- bcc Mo: r2SCAN+D4 bulk modulus 278 GPa [experimental value: bulk modulus 272.5 GPa (298 K, isothermal)]
- Cl5 K1 Pb2 in P2_1/c, #14: GGA-PBEsol (remark: it relaxed far from the starting structure) bulk modulus 26 GPa
- Mg2Si in Fm-3m: OFR2 bulk modulus 59 GPa [experimental value: bulk modulus 55 GPa]
- kalininite (ZnCr2S4): revTPSS bulk modulus 91 GPa [experimental value: bulk modulus 96 GPa (300 K, synchrotron powder XRD in a diamond anvil cell with helium)]